Computed values

Formula  Space group  Case  Method  Remark  Result  lab value
YBaCuFeO5  P4mm  -1.5% uniaxial strain along [001]  LDA  doubtful  near-Fermi-level density of states (DOS, window half-width ≈ 0.2 eV) 0.446 states/eV per atom  -
inverse spinel Cd2SnO4  Imma, #74  -  PBE  -  volume per atom 14.5 Å³/atom  Cd2SnO4 (Pbam): volume 12.51 Å³/atom (diffraction)
trigonal MgZn3S2Te2  P3m1, #156  -  PBE  -  Θ_D (elastic) 259.0 K  -
CdZnSeS  Pmm2  -1% biaxial strain in the (001) plane  PBE  without LO-TO splitting  top zone-centre optical mode 260 cm⁻¹  -
hexagonal ZrN  P63/mmc, #194  (0001) biaxial strain, ε = -1.5%  PBE  without LO-TO splitting  top zone-centre optical mode 620 cm⁻¹  -
WSnS4  P-6m2  -  MS2  doubtful: it includes the strain energy of another functional's geometry  formation energy per atom -0.40 eV/atom  -
monoclinic Ti2NiCu  P21/m, #11  -  EAM (force field)  -  volume per atom 14.5 Å³/atom  -
monoclinic W3MoS6Te2  Pm, #6  (001) biaxial strain, ε = -0.75%  r2SCAN+D3(BJ)  -  volume per atom 19.8 Å³/atom  -
orthorhombic CaCuOTe  Pmmm, #47  -  PBEsol  -  formation energy per atom -0.72 eV/atom  -
tetragonal BaCaV2O6  P4/mmm, #123  (001)-layered antiferromagnetic order  PBE  -  near-Fermi-level density of states (DOS, window half-width ≈ 0.2 eV) 0.352 states/eV per atom; relative energy vs. FM start 3.17 meV per V atom  -
monoclinic WGe2SiO8  C2/m, #12  -  LDA  -  bulk modulus B 254 GPa  -
L12 Pd3Fe  -  (001) plane strained biaxially by +2.4%, remaining dimensions unchanged  PBE  -  near-Fermi-level density of states (DOS, window half-width ≈ 0.2 eV) 0.935 states/eV per atom; average v_F 2.895 10⁵ m/s; spin polarization P close to the Fermi level -51.07 %; largest local magnetic moment (spin contribution) 3.332 μ_B; elastic strain energy 17.60 meV atom⁻¹; mean biaxial stress (tension positive) 7.606 GPa  unstrained Pd3Fe (Pm-3m): ordered moment 3 μB (for Fe, atomically ordered, neutron diffraction)
orthorhombic HfZr2TiSi8  Amm2, #38  -  PBEsol  -  formation energy per atom -0.70 eV/atom  -
tetragonal MnFePdNi  P4mm, #99  under +1.12% shear between [100] and [001]  LDA  -  near-Fermi-level density of states (DOS, window half-width ≈ 0.2 eV) 0.820 states/eV per atom; average v_F 3.171 10⁵ m/s; spin polarization P close to the Fermi level -46.11 %; largest local magnetic moment (spin contribution) 3.443 μ_B  -
tetragonal KMgSb  P4/nmm, #129  -  PBEsol  -  volume per atom 31.3 Å³/atom  volume 31.65 Å³/atom (diffraction)
monoclinic ordered Sn0.25Si0.75O2  C2, #5  -  HSE06@PBE  -  calculated minimum direct band gap 5.289 eV  -
monoclinic CdSnCu2Se4  C2, #5  -  PBE+D3(BJ)  -  formation energy per atom -0.21 eV/atom  -
orthorhombic ordered WS1.5Se0.5  Pmm2, #25  -  PBE+D3(BJ)  without LO-TO splitting  top zone-centre optical mode 430 cm⁻¹  -
orthorhombic ordered W0.5Mo0.5  Ama2, #40  [010] axis strained uniaxially by +1.2%  r2SCAN  -  volume per atom 16.1 Å³/atom  -
monoclinic Co2AgCu  Cm, #8  -  BLYP  -  near-Fermi-level density of states (DOS, window half-width ≈ 0.2 eV) 0.889 states/eV per atom; average v_F 2.904 10⁵ m/s; spin polarization P close to the Fermi level -64.24 %; largest local magnetic moment (spin contribution) 1.577 μ_B  -
monoclinic Pt5NiGe2Si  Pm, #6  -  PBEsol  -  calculated VBM–CBM gap 0.00 eV  -
ScInO3  R3c  -4.5% biaxial strain in the (0001) plane, other dimensions held  PBE0  -  calculated VBM–CBM gap 5.55 eV  -
Tl2LiInCl6  P-3m1  -1% uniaxial strain along [0001]  PBE  -  volume per atom 28.5 Å³/atom  -
hexagonal HfSSe  P-6m2, #187  -  PBE+D3(BJ)  -  volume per atom 22.8 Å³/atom  -